1. C₁₆H₁₁BrO in No. 14: HSE06+D3 volume per atom 10.6 Å³ per atom; vs expt.: volume = 10.64 Å³/atom (153 K, diffraction)
2. ordered W₀.₇₅Mo₀.₂₅S₂ in No. 44, at 8 GPa: rev-vdW-DF2 volume per atom 16.2 Å³ per atom